Crystal & Symmetry & System & Functional & Remark & Result & expt. \\
\hline
Al$_2$O$_3$ & P6$_3$/mmc & - & r²SCAN & - & volume 9.0 Å3/atom & Al2O3 (R-3c): volume 8.50 Å³/atom (diffraction) \\
PdCo$_2$Pt & P3m1 & - & PET-OMat-S (machine-learned potential) & - & G$_H$ 77.93 GPa; isotropic Young's modulus in the Voigt–Reuss–Hill (VRH) scheme 206.4 GPa; elastic constant C$_{11}$ 331.9 GPa; elastic constant C$_{12}$ 150.6 GPa; elastic constant C$_{13}$ 120.0 GPa; elastic constant C$_{33}$ 321.1 GPa & - \\
NbScSr$_2$O$_6$ & Fm$\bar{3}$m & - & SCAN+rVV10 & - & formation energy from the elements -3.52 eV atom⁻¹ & - \\
GaIn$_7$Te$_3$Se$_5$ & P3m1 & -1.5% (0001) biaxial strain & r2SCAN+D3(BJ) & - & elastic strain energy 3.670 meV per atom; avg. in-plane stress (+ = tension) -1.248 GPa & - \\
In$_3$Ga$_2$N$_5$ & I4/mmm & - & HSE & - & density ρ 8.073 g cm⁻³; average nearest-neighbor distance ⟨d$_{NN}$⟩ 2.185 angstrom; lattice parameter a 3.190 angstrom; c-axis lattice parameter 22.39 angstrom; In-site bond length averaged over the 6 nearest neighbours 2.264 angstrom & - \\
BaFeO2H & P4/mmm & - & GGA-PBEsol & - & DOS within ~0.2 eV of E$_F$ 0.430 states/eV per atom; degree of spin polarisation around E$_F$ -46.75 %; G$_H$ 83.67 GPa; isotropic Young's modulus in the Voigt–Reuss–Hill (VRH) scheme 205.0 GPa; elastic constant C$_{11}$ 238.9 GPa; elastic constant C$_{12}$ 72.12 GPa & - \\
In$_2$AuNi$_3$ & P6/mmm & - & PET-OMat-S (machine-learned potential) & without LO-TO splitting & highest-frequency Γ mode without LO–TO splitting 230 cm-1 & - \\
Al$_2$Mg$_3$SiO$_8$ & Cm & +1% (010) biaxial strain & GGA-PBEsol & - & theoretical direct gap E$_g$,dir 3.513 eV & - \\
LaMgGa4 & P6/mmm & - & LAK & - & volume 21.2 Å3/atom & - \\
CdCu$_2$GeSeS$_3$ & P1 & P1-ordered, unlike-pair fraction 50% & GGA-PBEsol & - & formation energy from the elements -0.39 eV atom⁻¹ & - \\
GaFeMnV & F$\bar{4}$3m & ε_[111] = +3.6%, uniaxial & PBEsol+DMFT & - & maximum long-time d-shell magnetic moment in the paramagnetic phase 0.740 μB; largest instantaneous d-shell magnetic moment 2.070 μB; ratio of the quasiparticle effective mass to the band mass 1.665 & - \\
Cu$_3$CdS$_3$Se & Pmm2 & - & r²SCAN & - & formation energy from the elements -0.35 eV atom⁻¹ & - \\